B2AsSb (P-4m2), -2.25% biaxial strain in the (001) plane, other dimensions held by r2SCAN => calculated smallest direct gap 1.052 eV
ordered Ta0.5Nb0.5Mo (Fm-3m, cubic) by PBEsol => phonon-limited resistivity at 300 K 4.2 μΩ cm
sphalerite-type cadmium(II) selenide, +0.5% (001) biaxial strain by PBEsol => volume 28.2 Å³/atom; vs observed: unstrained CdSe (P63mc): volume = 28.05 Å³/atom (diffraction)
MoW2 (P-3m1, trigonal) by r2SCAN => lowest optical phonon at the zone centre (negative if imaginary) 164.3 cm⁻¹, resistivity from phonons at 300 K (in the basal plane) 5.260 μΩ cm, resistivity from phonons at 300 K (along c) 5.186 μΩ cm, electron-phonon coupling constant λ 0.303, electrons' mean free path at 300 K 16.46 nm
face-centered cubic palladium by PBE => density of states within about 0.2 eV of the Fermi level 2.102 states/eV per atom, mean Fermi velocity 2.933 10⁵ m/s, Drude plasma energy (mean over directions) 7.411 eV, resistivity times mean free path, ρλ (mean over directions) 4.157 10⁻¹⁶ Ω m²; vs observed: plasma energy = 5.5 eV
LaCd (R-3m) by PBEsol => density of states within about 0.4 eV of the Fermi level 1.072 states/eV per atom, shear modulus (Hill average) 18.57 GPa, Young's modulus (Hill average) 49.61 GPa, elastic constant C11 88.85 GPa, elastic constant C12 36.02 GPa, elastic constant C13 26.15 GPa
TaNbC2 (P4/mmm) by PBEsol => bulk modulus 334 GPa
boron monoarsenide (P-6m2, hexagonal) by rev-vdW-DF2 => elastic constant C33 22.80 GPa, elastic constant C44 5.27 GPa, Poisson's ratio (Hill average) 0.233; vs observed: BAs (cubic, F-43m): Poisson's ratio = 0.22